Task: estimate the MACE-MPA-0 (machine-learned potential) result for rhombohedral TiTa2NbMo4 (space group R-3m).
Answer: Hill-averaged shear modulus G_H 60.39 GPa, E_Hill 166.2 GPa, single-crystal elastic constant C11 301.5 GPa, single-crystal elastic constant C12 169.6 GPa, single-crystal elastic constant C13 200.8 GPa and single-crystal elastic constant C33 267.5 GPa

Q: What does DFT (r2SCAN) give for Rb substituting for K (12-fold site) in K3CrO8 (space group I-42m) (1 in 6)?
A: The cell length a is 6.758 Å, the c-axis length is 7.561 Å, the average distance from the dopant site to its 12 nearest neighbors is 2.985 Å and the change in average atomic volume is 1.994 %.

Task: estimate the hybrid DFT (HSE06) result for the (010) monoclinic BaCuSbSe3 surface (space group P21/m) (6.2 Å film).
Answer: EA 3.3 eV

Task: estimate the rev-vdW-DF2 result for tetragonal Ag5Cu4 (space group I4/mmm).
Answer: density of states within about 0.4 eV of the Fermi energy 0.303 states/eV per atom

Task: estimate the hybrid DFT (HSE06) result for a neutral C interstitial in BaSn2Ge2 (space group I4/mmm) (25-atom cell, from the pure elements) (remark: doubtful: it includes the strain energy of another functional's geometry).
Answer: E_f 2.6 eV

Task: estimate the TM result for the (100) orthorhombic MgZrN2 surface (space group Pnma) (9.6 Å film) (remark: doubtful: it includes the strain energy of another functional's geometry).
Answer: surface formation energy 1.6 J m⁻²

Task: estimate the hybrid DFT (HSE06) result for the (10-10) hexagonal Nb2V3Fe surface (space group P63/mmc) (4.3 Å film) (remark: doubtful: it includes the strain energy of another functional's geometry).
Answer: surface formation energy 2.9 J m⁻²

Task: estimate the HSE12 result for a calcium-for-lanthanum substitution (18-fold site) in tetragonal La2CoPd3Ge4 (space group P4mm) (1 in 8).
Answer: density of states within about 0.4 eV of the Fermi energy 0.426 states/eV per atom

Task: estimate the evGW0@r²SCAN result for neutral germanium on the tin site (3-fold site) in monoclinic SnGe3S2Se2 (space group Cm) (32-atom cell).
Answer: computed largest energy gap near the Fermi level 1.301 eV and computed energy of the lowest unoccupied state relative to the highest occupied state 1.301 eV

Experiment gives YPd3 (Pm-3m) a formation enthalpy of -316 kJ/mol (direct synthesis calorimetry).
Task: estimate the DFT-LDA result for L12 YPd3 (remark: doubtful: it includes the strain energy of another functional's geometry).
Answer: formation energy -0.9 eV per atom

Task: estimate the HISS result for trigonal SrYPt2P2 (space group P-3m1).
Answer: density of states within about 0.2 eV of the Fermi energy 0.149 states/eV per atom

Q: What does r²SCAN+D3(BJ)-ATM give for the (010) orthorhombic LaYPt2 surface (space group Amm2) (7.6 Å film)?
A: The density of states within about 0.2 eV of the Fermi energy is 0.700 states/eV per atom.